| formula | space group | system | theory | result | experiment |
|---|---|---|---|---|---|
| HfWTi3C5 | R3m | +1% uniaxial strain along [0001] | DFT (PBEsol) | a 3.079 Å; unit-cell parameter c 38.24 Å; volumetric mass density 8.978 g/cc; mean nearest-neighbour distance 2.175 Å; min. C–1NN distance 2.161 Å; d_max from C to its first coordination shell 2.277 Å | - |
| hexagonal VMoN2 | P-6m2, hexagonal | - | DFT (PBEsol) | a 2.779 Å; unit-cell parameter c 10.90 Å; volumetric mass density 7.968 g/cc; mean nearest-neighbour distance 2.087 Å; min. N–1NN distance 2.047 Å; d_max from N to its first coordination shell 2.161 Å | - |
| trigonal GaAl5P3As3 | P3m1, trigonal | under 2 GPa | r2SCAN meta-GGA | a 3.911 Å; unit-cell parameter c 19.16 Å; volumetric mass density 3.417 g/cc; mean nearest-neighbour distance 2.378 Å; min. Al–1NN distance 2.351 Å; d_max from Al to its first coordination shell 2.436 Å | - |
| Ge2SbGaTe5 | P3m1 | - | rev-vdW-DF2 | a 4.200 Å; unit-cell parameter c 16.73 Å; volumetric mass density 6.335 g/cc; mean nearest-neighbour distance 2.929 Å | - |
| orthorhombic HfZr3O8 | Amm2, orthorhombic | - | DFT (PBE) | a 3.615 Å; cell length b 7.226 Å; unit-cell parameter c 10.54 Å; volumetric mass density 7.001 g/cc; mean nearest-neighbour distance 2.074 Å; min. O–1NN distance 2.064 Å | - |
| TiCrO3 | R32 | +2% biaxial strain in the (0001) plane | DFT (PBE) | a 5.091 Å; unit-cell parameter c 13.84 Å; volumetric mass density 4.744 g/cc; mean nearest-neighbour distance 2.008 Å; min. Cr–1NN distance 1.996 Å; d_max from Cr to its first coordination shell 2.048 Å | - |
| o-Ni4B3 | - | - | DFT (PBEsol) | a 11.81 Å; cell length b 2.979 Å; unit-cell parameter c 6.492 Å; volumetric mass density 7.770 g/cc; mean nearest-neighbour distance 1.983 Å; min. B–1NN distance 1.784 Å | a = 11.954, b = 2.982, c = 6.568 Å (diffraction, on the paper's own axes), density = 7.55 g/cm³ (o-Ni4B3, orthorhombic) |
| orthorhombic Ag3Sn | - | biaxially strained by +4.5% in the (010) plane | DFT (PBEsol) | a 5.002 Å; cell length b 5.707 Å; unit-cell parameter c 5.354 Å; volumetric mass density 9.611 g/cc; mean nearest-neighbour distance 2.849 Å; min. Sn–1NN distance 2.856 Å | Ag3Sn (Pmmn): a = 4.78, b = 5.968, c = 5.184 Å (diffraction, on the paper's own axes); unstrained Ag3Sn (Cu3Ti type (oP8), Pmmn): density = 9.93 g/cm³ |
| monoclinic rubidium fluorosulfite | P21/m, monoclinic | - | DFT (PBEsol) | a 4.727 Å; cell length b 5.928 Å; unit-cell parameter c 7.114 Å; volumetric mass density 2.931 g/cc; mean nearest-neighbour distance 1.832 Å; lattice parameter β (conventional cell) 106.7 deg | a = 7.175, b = 5.859, c = 4.842 Å (on the paper's own axes) |
| tetragonal BST50 | I4mm, tetragonal | - | DFT (PBEsol) | a 5.558 Å; unit-cell parameter c 7.954 Å; volumetric mass density 5.632 g/cc; mean nearest-neighbour distance 2.078 Å | - |
| trigonal PbMg5SeTe5 | P3m1, trigonal | - | DFT (PBE) | a 4.571 Å; unit-cell parameter c 23.23 Å; volumetric mass density 4.131 g/cc; mean nearest-neighbour distance 2.786 Å | - |
| monoclinic Ag2CuSn | P21/m, monoclinic | biaxially strained by +2.4% in the (001) plane | DFT (PBE) | a 5.086 Å; cell length b 4.772 Å; unit-cell parameter c 5.961 Å; volumetric mass density 9.137 g/cc; mean nearest-neighbour distance 2.824 Å; min. Sn–1NN distance 2.791 Å | - |